{"formula": "intermetallic Nb3MoRu2", "sg": "#65", "case": "-1.5% (001) biaxial strain", "xc": "DFT (r2SCAN)", "density of states within about 0.2 eV of the Fermi level [states/eV per atom]": 0.674, "energy relative to the unstrained cell [meV/atom]": 9.633, "mean in-plane stress, positive in tension [GPa]": -6.144}
{"formula": "intermetallic MgPt2Ni", "sg": "#65", "xc": "DFT (r2SCAN)", "remark": "without LO-TO splitting", "highest zone-center phonon frequency [cm⁻¹]": 328}
{"formula": "GeF4", "sg": "#217", "case": "1 GPa", "xc": "HSE06+D3", "remark": "doubtful: two programs disagree under rVV10", "change in volume [%]": -8.818}
{"formula": "intermetallic MgZrNi2", "sg": "#225", "case": "shear strain of +1.5% between the [001] and [110] directions", "xc": "DFT (PBEsol)", "density of states within about 0.2 eV of the Fermi level [states/eV per atom]": 0.708, "mean Fermi velocity [10⁵ m/s]": 4.560, "energy relative to the unstrained cell [meV/atom]": 0.758, "shear stress [GPa]": 1.054}
{"formula": "Al3AsSb2", "sg": "#119", "xc": "PET-OMat-S+D3(BJ) (machine-learned potential)", "shear modulus (Hill average) [GPa]": 31.94, "Young's modulus (Hill average) [GPa]": 81.41, "elastic constant C11 [GPa]": 109.8, "elastic constant C12 [GPa]": 25.78, "elastic constant C13 [GPa]": 45.47, "elastic constant C33 [GPa]": 88.32}
{"formula": "intermetallic YZrPb", "sg": "#129", "xc": "PET-MAD-S 1.6 (machine-learned potential)", "volume [Å³ per atom]": 27.1}
{"formula": "ordered K0.2Na0.8F", "sg": "#166", "xc": "DFT (PBEsol)", "remark": "without LO-TO splitting", "highest zone-center phonon frequency [cm⁻¹]": 370}
{"formula": "cadmium beryllium zinc oxide (CdBeZn2O4)", "sg": "#121", "xc": "r2SCAN+rVV10", "hole mass (harmonic mean over directions) [m_e]": 0.706}
{"formula": "RbAuS2", "sg": "P4/mbm", "xc": "mTASK", "mean electron effective mass [electron masses]": 0.80}
{"formula": "intermetallic Mg4ZrAg", "sg": "#123", "xc": "MACE-MPA-0 (machine-learned potential)", "remark": "without LO-TO splitting", "highest zone-center phonon frequency [cm⁻¹]": 221}
{"formula": "Ge2O3", "sg": "#148", "xc": "r2SCAN+rVV10", "hole mass (harmonic mean over directions) [m_e]": 0.680, "highest zone-centre vibration of the computed cell [cm⁻¹]": 719.0}
{"formula": "MoPt5", "sg": "Cmmm", "case": "on the lattice of FePt5", "xc": "BLYP+SOC", "density of states within about 0.2 eV of the Fermi level [states/eV per atom]": 1.057}
{"formula": "Ag2Te2Se", "sg": "#12", "xc": "DFT (r2SCAN)", "bulk modulus [GPa]": 56}
{"formula": "B19 MoIr", "sg": "Pmma", "case": "-3% uniaxial strain along [001]", "xc": "DFT (r2SCAN)", "remark": "without LO-TO splitting", "highest zone-center phonon frequency [cm⁻¹]": 243}
{"formula": "CsMg4P2As", "sg": "P4/mmm", "xc": "SevenNet-0+D3(BJ) (machine-learned potential)", "bulk modulus [GPa]": 22}
{"formula": "scheelite-type MoCaO4", "sg": "#88", "case": "uniaxially strained by +1% along [001]", "xc": "r2SCAN+rVV10", "volume [Å³ per atom]": 12.9, "measured": "unstrained MoCaO4 (I41/a): volume 12.98 Å³/atom (diffraction)"}